1. InSbAlAs3 (space group #44): PET-OMAD-S (machine-learned potential) average volume per atom 28.0 A^3/atom
2. Sn2CuAu (space group #164): PBE (remark: without LO-TO splitting) highest phonon wavenumber at q = 0 (without LO–TO splitting) 193 cm^-1
3. Pb2KBr5 (space group #140): PET-OMat-S (machine-learned potential) formation energy per atom -1.27 eV/atom
4. Sc2YN3 (space group #164): r2SCAN effective mass of electrons 0.22 m_0
5. Al7P3Sb4 (space group #44): PET-OMat-S (machine-learned potential) G_Hill 33.33 GPa, VRH Young's modulus 84.37 GPa
6. MgLi2Si2O6 (space group #148), under an applied pressure of 9 GPa: PET-OMAD-S (machine-learned potential) average volume per atom 8.2 A^3/atom
7. Cu2NF (space group #115): PBEsol average volume per atom 11.5 A^3/atom
8. SnPdAgAu (space group #156): PBEsol average DOS within approximately ±0.2 eV of the Fermi level 0.451 states/eV per atom
9. NiPtMn6N2 (space group #123): r2SCAN+rVV10 average volume per atom 10.1 A^3/atom
10. Co3Rh3WTa (space group #115): r2SCAN net magnetic moment μ 0.34 μB per atom
11. AuPd2NiSi4 (space group Pm): MACE-MPA-0 (machine-learned potential) G_Hill 47.96 GPa, VRH Young's modulus 128.8 GPa
12. NbP (space group #109), -2% (001) biaxial strain: PBE (remark: without LO-TO splitting) highest phonon wavenumber at q = 0 (without LO–TO splitting) 387 cm^-1 [measured: unstrained NbP (I41md): highest zone-centre phonon = 391 cm⁻¹ (single crystal, Raman at room temperature)]